DFT results

ReO3-type molybdic anhydride [Pm-3m], on the lattice of OsO3 | LDA | incompressibility 295 GPa
Li<sub>7</sub>AuO<sub>4</sub> [R-3m], at 4 GPa | PBE0@PBE | calculated bandgap 4.79 eV
GaTlIn<sub>2</sub>Te<sub>4</sub> [I222], -2.4% biaxial strain in the (100) plane | PET-OMat-S (machine-learned potential) | average volume per atom 32.0 Å^3/atom
SnHf<sub>2</sub>O<sub>6</sub> [P-3m1] | HSE03 | calculated bandgap 3.86 eV
Bi2Al4O9 [Pbam] | PET-MAD-S 1.6 (machine-learned potential) | average volume per atom 11.9 Å^3/atom [observed: volume = 11.87 Å³/atom (diffraction)]
Y<sub>2</sub>Mg<sub>3</sub>P<sub>4</sub> [P-43m] | MACE-MPA-0 (machine-learned potential) | E<sub>form</sub> -0.71 eV per atom
CaSnO2, sheet, -0.8% biaxial strain in its plane | PBE | strain energy E<sub>s</sub> 0.862 meV per atom | average in-plane stress (tensile positive) -0.369 N/m
V<sub>3</sub>AgYO<sub>8</sub> [P3m1] | PBE+U | E<sub>form</sub> -2.39 eV per atom
RbCs<sub>2</sub>F<sub>3</sub> [I4/mmm], +2.4% biaxial strain in the (110) plane | PBE | out-of-plane strain normal to (110) -1.389 %
Cu<sub>6</sub>Ni<sub>2</sub>Pt<sub>3</sub>Co [Pmm2], +2.4% biaxial strain in the (100) plane | PBEsol | net magnetization 0.15 μB per atom
HgNaB<sub>2</sub>C<sub>2</sub> [P-3m1] | rVV10 | D(E) averaged from about 0.2 eV below to about 0.2 eV above E<sub>F</sub> 0.269 states/eV per atom
RbBe3CoF9 [P-6c2] | PBE+U | average volume per atom 14.0 Å^3/atom
Nb<sub>8</sub>CN<sub>7</sub> [C2/m], -0.5% uniaxial strain along [100] | PET-OMAD-S (machine-learned potential) | strain energy E<sub>s</sub> 0.337 meV per atom | tension-positive uniaxial stress -2.062 GPa
ZrGeSi<sub>2</sub>O<sub>8</sub> [I-4] | SevenNet-0+D3(BJ) (machine-learned potential) | average volume per atom 9.3 Å^3/atom
barium ferroniobate [P4/mmm], P4/mmm order with 67% unlike pairs | SevenNet-l3i5 (machine-learned potential) | average volume per atom 14.0 Å^3/atom
La<sub>3</sub>BaSb<sub>3</sub>S [P-6m2], at 1.5 GPa | PBEsol | calculated direct gap E<sub>g</sub>,dir 0.963 eV
Pt<sub>3</sub>GeO<sub>4</sub> [Cm] | rev-vdW-DF2 | average distance from the Pt site to its 4 nearest neighbors 2.235 Å
ordered AlP<sub>0.5</sub>As<sub>0.5</sub> [P3m1] | PBEsol | E<sub>form</sub> -0.49 eV per atom
TaNbTe4 [P-6m2], -2% biaxial strain in the (0001) plane | LDA | D(E) averaged from about 0.2 eV below to about 0.2 eV above E<sub>F</sub> 1.024 states/eV per atom
ordered ZnS<sub>0.5</sub>Se<sub>0.5</sub> [P3m1] | PBEsol | average volume per atom 20.8 Å^3/atom
WSSe [P-3m1], +3% biaxial strain in the (0001) plane, other dimensions held | HSE06@PBE | calculated direct gap E<sub>g</sub>,dir 1.831 eV [observed: WSSe (alloy, P63/mmc): optical gap = 1.77 eV (1 layer, micro-photoluminescence peak)]
AlZn<sub>2</sub>V [P4/mmm] | PET-MAD-S 1.6 (machine-learned potential) | E<sub>form</sub> -0.19 eV per atom
silicon(IV) oxide [Pna2<sub>1</sub>], +1.2% uniaxial strain along [010] | non-SCC DFTB (tight binding) | strain energy E<sub>s</sub> 0.301 meV per atom | tension-positive uniaxial stress 0.570 GPa
ordered Ga<sub>0.375</sub>Al<sub>0.625</sub>As [P3m1], P3m1 order with 12% unlike pairs | PBEsol+D3(BJ) (remark: doubtful: it includes the strain energy of another functional's geometry) | relative energy taking the P3m1 atomic ordering with 25% unlike-species pairs as zero -0.636 meV per atom
VPbN<sub>2</sub>F<sub>2</sub> [Pm], on the lattice of HfVN2F2 | r²SCAN | calculated bandgap 0.00 eV
lead zirconate titanate 50/50 [Pmm2], -1.5% biaxial strain in the (001) plane | PBE (remark: doubtful) | hole effective mass m<sub>h</sub>* harmonically averaged over directions 0.547 m0
CoPtPAs [Pmm2] | PBEsol | average volume per atom 14.5 Å^3/atom
GeSiCSn [P3m1], at 1 GPa | rev-vdW-DF2 | volume strain ε<sub>V</sub> -1.520 %
ZrNbSr<sub>2</sub>S<sub>2</sub>O<sub>4</sub> [I4/m] | LDA | E<sub>form</sub> -2.80 eV per atom
SnTi<sub>2</sub>Ba<sub>3</sub>O<sub>9</sub> [Cmmm], +2.25% shear strain between [010] and [100] | PBE (remark: doubtful) | hole effective mass m<sub>h</sub>* harmonically averaged over directions 1.256 m0
R8 germanium | PET-MAD-S 1.6 (machine-learned potential) | average volume per atom 20.9 Å^3/atom [observed: Ge (Fd-3m): volume = 22.64 Å³/atom (298 K, diffraction)]
GaRuZrMg [F-43m] | PBEsol | E<sub>form</sub> -0.32 eV per atom